DFT results

Sc2SnSe in R-3m
functional: DFT (r2SCAN)
remark: doubtful: it relaxed to a cell whose proportions differ from the given one's by over 8%
DOS within ~0.2 eV of EF: 0.348 states/eV per atom
⟨vF⟩: 4.504 10⁵ m/s

RuRhGa2 in P4/mmm, tetragonal, fixed RuRhAl2 cell
functional: DFT-PBEsol
DOS within ~0.2 eV of EF: 0.355 states/eV per atom
⟨vF⟩: 6.056 10⁵ m/s

Al3BSb4 in R3m, rhombohedral
functional: DFT-PBEsol
DOS within ~0.2 eV of EF: 0.036 states/eV per atom

CoSnSb in F-43m
functional: DFT-PBEsol
DOS within ~0.2 eV of EF: 0.530 states/eV per atom
⟨vF⟩: 4.582 10⁵ m/s
shear modulus (VRH average): 28.35 GPa
Young's modulus E in the Hill approximation: 78.19 GPa
C11: 182.7 GPa
C12: 70.31 GPa

Zr2NiGe in P2_1/m, monoclinic
functional: DFT-PBEsol
DOS within ~0.2 eV of EF: 0.962 states/eV per atom

Ag2Cu3Zn in P4/mmm, tetragonal
functional: optB88-vdW
DOS within ~0.2 eV of EF: 0.299 states/eV per atom

LiZnGe in F-43m, cubic
functional: DFT (r2SCAN)
DOS within ~0.2 eV of EF: 0.342 states/eV per atom
⟨vF⟩: 11.14 10⁵ m/s
Drude plasma energy ħω_p averaged over directions: 8.430 eV
⟨ρλ⟩ (orientational average): 7.867 10⁻¹⁶ Ω m²

La3AuGa2 in P4/mmm
functional: DFT (r2SCAN)
remark: doubtful
DOS within ~0.2 eV of EF: 0.850 states/eV per atom

Ru4NiAu in P4/mmm, tetragonal
functional: GAM
DOS within ~0.2 eV of EF: 1.220 states/eV per atom
spin polarization P close to the Fermi level: -9.59 %
largest atomic spin magnetic moment: 0.556 μ_B

V2MoTe6 in C2/m, monoclinic, -2.25% axial strain in the [010] direction
functional: SOGGA
DOS within ~0.2 eV of EF: 0.499 states/eV per atom

Y3PdZn2 in P4/mmm, tetragonal
functional: TPSS
DOS within ~0.2 eV of EF: 0.713 states/eV per atom

Zn3PdAg in C2/c, on the lattice of Ni3PdAg
functional: r²SCAN+rVV10
DOS within ~0.2 eV of EF: 0.259 states/eV per atom

YAgCuSi2 in I-4m2
functional: MS2
DOS within ~0.2 eV of EF: 0.200 states/eV per atom

PdCu2Al in F-43m, cubic
functional: rSCAN
DOS within ~0.2 eV of EF: 0.306 states/eV per atom
⟨vF⟩: 11.09 10⁵ m/s

TiCoMo in Imma
functional: DFT (LDA)
DOS within ~0.2 eV of EF: 1.389 states/eV per atom

molybdenum diarsenide in C2/m, monoclinic, -0.8% biaxial strain parallel to (001)
functional: hybrid DFT (HSE06)
DOS within ~0.2 eV of EF: 0.151 states/eV per atom
energy relative to the unstrained structure: 2.325 meV per atom
avg. in-plane stress (+ = tension): -2.888 GPa

SrMgPt2Ga4 in Amm2, orthorhombic
functional: TPSS
DOS within ~0.2 eV of EF: 0.326 states/eV per atom

LuZr3N4 in Pm-3m, cubic
functional: WC
DOS within ~0.2 eV of EF: 0.273 states/eV per atom

Pt5SnSb in P4/mmm
functional: WC
DOS within ~0.2 eV of EF: 0.441 states/eV per atom

In2Al3AsBi4 in R3m, rhombohedral, fixed In2Al3AsSb4 cell
functional: HISS
DOS within ~0.2 eV of EF: 0.022 states/eV per atom

Si4C3Ge in P-43m, cubic
functional: LAK
DOS within ~0.2 eV of EF: 0.092 states/eV per atom

W3Mo in Cmmm, on the lattice of W3Cr
functional: DFT-PBEsol
DOS within ~0.2 eV of EF: 0.497 states/eV per atom
⟨vF⟩: 7.798 10⁵ m/s

Sc2PSe in P4/mmm, tetragonal
functional: mBEEF
DOS within ~0.2 eV of EF: 0.379 states/eV per atom
⟨vF⟩: 6.493 10⁵ m/s

Sn2Si3C4Ge in P3m1, trigonal, +0.5% axial strain in the [11-20] direction
functional: DFT-PBEsol
DOS within ~0.2 eV of EF: 0.109 states/eV per atom
energy relative to the unstrained structure: 0.237 meV per atom
applied uniaxial stress (σ > 0 for tension): 1.117 GPa

A15 Nb3Au, -0.5% biaxial strain parallel to (110)
functional: vdW-DF3-opt2
DOS within ~0.2 eV of EF: 1.411 states/eV per atom
energy relative to the unstrained structure: 0.716 meV per atom
avg. in-plane stress (+ = tension): -1.349 GPa

CaCuP in P63/mmc
functional: revTPSS
DOS within ~0.2 eV of EF: 0.149 states/eV per atom

HgCu2Bi in Pmmn, orthorhombic
functional: r²SCAN+SOC
DOS within ~0.2 eV of EF: 0.344 states/eV per atom

ScAgCd2 in Fm-3m
functional: HSE03
DOS within ~0.2 eV of EF: 0.408 states/eV per atom
⟨vF⟩: 6.407 10⁵ m/s
shear modulus (VRH average): 24.68 GPa
Young's modulus E in the Hill approximation: 66.48 GPa
C11: 80.27 GPa
C12: 68.22 GPa

TaTi3Mo4 in Pmmm
functional: DFT (r2SCAN)
DOS within ~0.2 eV of EF: 1.466 states/eV per atom

L21 MnCu2Al
functional: TM
DOS within ~0.2 eV of EF: 0.324 states/eV per atom
⟨vF⟩: 7.659 10⁵ m/s
spin polarization P close to the Fermi level: 1.07 %
largest atomic spin magnetic moment: 3.438 μ_B
lab value: ordered moment = 3.7 μB (for Mn, 77 K, neutron diffraction)

LaRhP in I4_1md, tetragonal
functional: DFT (r2SCAN)
DOS within ~0.2 eV of EF: 0.527 states/eV per atom

NbNi2Si2 in I4/mmm, tetragonal, fixed ZrNi2Si2 cell
functional: DFT-PBEsol
DOS within ~0.2 eV of EF: 0.563 states/eV per atom